Computed values

According to LDA (VWN), Nb5Mo (space group Cmmm) (-1.2% uniaxial strain along [010]) has a density of states within about 0.2 eV of the Fermi level of 1.265 states/eV per atom.
At the HSE06 level, Ba2ZnSeO6 (space group Fm-3m) (biaxially strained by +2.4% in the (001) plane, cell otherwise fixed) shows a calculated band gap of 1.13 eV.
According to BEEF-vdW, CsRbSbF5 (space group Amm2) has a mean electron mass of 1.22 m_e.
According to HSE06, YLuTa2O8 (space group C2) has a calculated band gap of 5.75 eV.
At the MACE-MPA-0 (machine-learned potential) level, VNb (space group Imma) (remark: doubtful: it relaxed to a cell whose proportions differ from the given one's by over 8%) shows a volume of 16.0 Å³/atom.
According to WC, PtS (space group P4_2/mmc) ([100] axis strained uniaxially by -0.5%) has a calculated smallest direct gap of 0.383 eV. Measurements on unstrained PtS (tetragonal, B17, P42/mmc) find an optical gap of 0.8 eV (polycrystal).
According to HSE06, Sr3Be3Sb2AsH3 (space group R3) has a calculated band gap of 2.06 eV.
According to r2SCAN, Ni3In2Au (space group P6/mmm) has a volume of 16.6 Å³/atom.
At the HSE06+D3(BJ) level, La2SeF2Cl2 (space group R-3m) (+2.4% uniaxial strain along [1-100]) shows a calculated smallest direct gap of 3.653 eV, an energy relative to the unstrained cell of 3.878 meV/atom and a uniaxial stress, positive in tension of 2.335 GPa.
According to MACE-MPA-0 (machine-learned potential), ZrAgNi4 (space group F-43m) has an energy of formation of -0.32 eV/atom.
At the HSE06 level, Ta3RuN4 (space group P-3m1) shows an energy of formation of -0.70 eV/atom.
According to MS-PBEl, CdLa2VO6 (space group R-3) has a largest spin moment on one atom of 0.932 μB.
At the r²SCAN+SOC level, EuAgSeF (space group P4/nmm) ([110] axis strained uniaxially by +1%) shows a density of states within about 0.2 eV of the Fermi level of 1.315 states/eV per atom, a largest spin moment on one atom of 6.514 μB and a largest orbital moment on one atom, in size of 0.176 μB.
According to WC, Mg4Pd3AuAl2 (space group C2) (remark: doubtful: it includes the strain energy of another functional's geometry) has an energy of mixing from Mg2Pd2Al and Mg2Au2Al in the Immm structure of -7.221 meV/atom.
At the PET-MAD-S 1.6+D3(BJ) (machine-learned potential) level, CIN (space group R3m) (at 4 GPa) shows a lowest optical phonon at the zone centre (negative if imaginary) of 161.0 cm⁻¹.
At the GW (G₀W₀@HSE06) level, RbBa2TaO5 (space group Immm) (+0.8% biaxial strain in the (010) plane) shows a calculated band gap of 4.99 eV.
According to PBEsol, Al2Te2S (space group P1) (remark: doubtful) has a hole mass (harmonic mean over directions) of 0.657 m_e.
At the MACE-MPA-0 (machine-learned potential) level, NbAuAl (space group I4mm) shows a shear modulus (Hill average) of 60.75 GPa, a Young's modulus (Hill average) of 163.0 GPa, an energy relative to the P63/mmc structure of -8.17 meV/atom, a Poisson's ratio (Hill average) of 0.342, a longitudinal speed of sound in a polycrystal of 4.860 km/s and a transverse speed of sound in a polycrystal of 2.384 km/s.
According to r2SCAN, ScTe (space group P-6m2) has an elastic Debye temperature of 316.9 K.
At the vdW-DF-cx level, Pd3Nb2O8 (space group P-1) (remark: doubtful: the gap is so narrow that the bands may be inverted) shows a hole mass (harmonic mean over directions) of 1.676 m_e.
At the r²SCAN+D3(BJ) level, ordered Mg0.25Zn0.75S (space group P-4m2) shows a mean electronic relative permittivity of 4.958, a long-wavelength refractive index (mean over directions) of 2.227 and a birefringence (extraordinary less ordinary index) of -0.027.
According to PET-MAD-S 1.6+D3(BJ) (machine-learned potential), HfSnS2Se2 (space group P-3m1) (-1.5% biaxial strain in the (0001) plane) has a volume of 23.5 Å³/atom.
At the HSEsol level, ordered AgIn0.5Ga0.5Se0.5Te1.5 (space group P1) shows a mean electron mass of 0.09 m_e.
At the r2SCAN level, Cd3HgZn2Se6 (space group Cm) shows a density of 5.888 g/cm³, a mean distance to the nearest neighbour of 2.553 Å, a lattice constant a of 22.11 Å, a lattice constant b of 4.225 Å, a lattice constant c of 7.307 Å and a β of the conventional cell of 109.3 °.
At the r2SCAN level, HfO2 (space group Pca2_1) ((001) biaxial strain, ε = -2%) (remark: without LO-TO splitting) shows a top optical phonon of 772 cm-1. When unstrained HfO2 (P21/c) is measured, the highest zone-centre phonon is 773 cm⁻¹ (Raman scattering).
At the HSE06 level, chalcopyrite ZnSnAs2 (at 2 GPa) shows a volume of 24.8 Å³/atom. In the lab, ZnSnAs2 (I-42d) at ambient pressure shows a volume of 25.04 Å³/atom (diffraction).
At the PBEsol level, ordered RbHgTe0.5Se0.5 (space group C2/m) shows a volume of 41.8 Å³/atom.
At the HSE06 level, Li6NI3 (space group P-3m1) shows a density of 3.681 g/cm³, a mean distance to the nearest neighbour of 2.469 Å, a lattice constant a of 4.002 Å, a lattice constant c of 14.19 Å and a mean distance from the I site to its 6 nearest neighbours of 2.894 Å.
According to LDA+U, Sr2CoZnO2Se2 (space group P3m1) ([11-20] axis strained uniaxially by -1.5%) (remark: not the ground state) has a largest spin moment on one atom of 2.455 μB.
According to SevenNet-0 (machine-learned potential), TiGaSi (space group Cmcm) has an energy of formation of -0.52 eV/atom.
According to PBEsol, KNa2Ag3SbP (space group R3m) (remark: without LO-TO splitting) has a top optical phonon of 318 cm-1.
According to PET-MAD-S 1.6 (machine-learned potential), ordered Mg0.6Zn0.4Se0.4Te0.6 (space group R3m) has a volume of 28.8 Å³/atom.